Computed values

cubic Laves phase ScAl₂ was studied in WC, where its cell volume per atom equals 17.9 Å³/atom.
Within r2SCAN, Al3BN4 (P3m1) is found to have a cell volume per atom of 9.3 Å³/atom.
Within TPSS, Sb (Pm-3m) is found to have a cell volume per atom of 29.6 Å³/atom. Experiment gives it a volume of 31.55 Å³/atom (diffraction).
Within r2SCAN, cubic Si₅C₃ (P4̄3m, No. 215) is found to have a cell volume per atom of 12.5 Å³/atom.
zincblende HgTe was studied in PBE+D3(BJ), where its cell volume per atom equals 35.7 Å³/atom. Experiment gives it a volume of 33.85 Å³/atom (diffraction).
BeO (F-43m) (-0.8% biaxial strain in the (111) plane) was studied in r2SCAN, where its cell volume per atom equals 6.8 Å³/atom. Experimentally, unstrained BeO (P63mc) has a volume of 6.90 Å³/atom (diffraction).
Within r2SCAN, monoclinic AuInSn (Cm, No. 8) ((001) plane strained biaxially by +3%) is found to have a cell volume per atom of 25.1 Å³/atom.
Within PET-OMAD-S (machine-learned potential), cubic RuAgO₃ (Fd3̄m, No. 227) (+1% [111] uniaxial strain) is found to have a cell volume per atom of 12.4 Å³/atom.
Within PBE, Cs2HfCl6 (Fm-3m) is found to have a cell volume per atom of 34.6 Å³/atom.
orthorhombic LuCu₆Al₆ (Immm, No. 71) was studied in PET-OMat-S (machine-learned potential), where its cell volume per atom equals 14.4 Å³/atom.
trigonal Fe₂Co₇Pt (P3m1, No. 156) was studied in PBE, where its cell volume per atom equals 11.7 Å³/atom.
tetragonal zircon BiVO4 (I41/amd) (+1.2% biaxial strain in the (001) plane) was studied in MACE-MPA-0 (machine-learned potential), where its cell volume per atom equals 15.1 Å³/atom. Experimentally, unstrained BiVO4 (I41/amd) has a volume of 14.63 Å³/atom (diffraction).
Within MACE-MPA-0 (machine-learned potential), Hg2SeTe (P-4m2) (-3% uniaxial strain along [001]) is found to have a cell volume per atom of 33.8 Å³/atom.
Within PBE+D3, tetragonal K2SnBr6 (P4/mnc) (-2.4% biaxial strain in the (001) plane) is found to have a cell volume per atom of 33.1 Å³/atom.
Within rev-vdW-DF2, TiMo2ReTe8 (P-6m2) (at 2 GPa) is found to have a cell volume per atom of 24.8 Å³/atom.
Within MACE-MPA-0+D3(BJ) (machine-learned potential), Hg4SeTe3 (R3m) (-0.5% uniaxial strain along [0001]) is found to have a cell volume per atom of 33.9 Å³/atom.
Within r2SCAN+rVV10, hexagonal Pd₆MoSi₆ (P6/mmm, No. 191) is found to have a cell volume per atom of 14.6 Å³/atom.
Within PBEsol, monoclinic ordered Sc₀.₂₅Al₀.₂₅In₀.₅N (P2/m, No. 10) is found to have a cell volume per atom of 11.2 Å³/atom.
Within PET-OMat-S (machine-learned potential), PrVO2S (P4/mmm) is found to have a cell volume per atom of 15.3 Å³/atom.
Within MACE-MPA-0 (machine-learned potential), trigonal ordered Cd₀.₅Hg₀.₅BeS₂ (P3m1, No. 156) is found to have a cell volume per atom of 20.1 Å³/atom.
Within PBEsol, hexagonal WP (P6₃mc, No. 186) is found to have a cell volume per atom of 15.9 Å³/atom. Experimentally, WP (Pnma) has a volume of 14.39 Å³/atom (diffraction).
trigonal ordered SnS₁.₅Se₀.₅ (P3m1, No. 156) ((0001) plane strained biaxially by +1.5%) was studied in PET-OMAD-S+D3(BJ) (machine-learned potential), where its cell volume per atom equals 22.1 Å³/atom.
Within PBE, rhombohedral ZnGeAs₂ (R3m, No. 160) is found to have a cell volume per atom of 24.0 Å³/atom. As measured, ZnGeAs2 (I-42d) has a volume of 22.40 Å³/atom (diffraction).
CeZr3O8 (Amm2) was studied in PET-OMat-S (machine-learned potential), where its cell volume per atom equals 12.1 Å³/atom.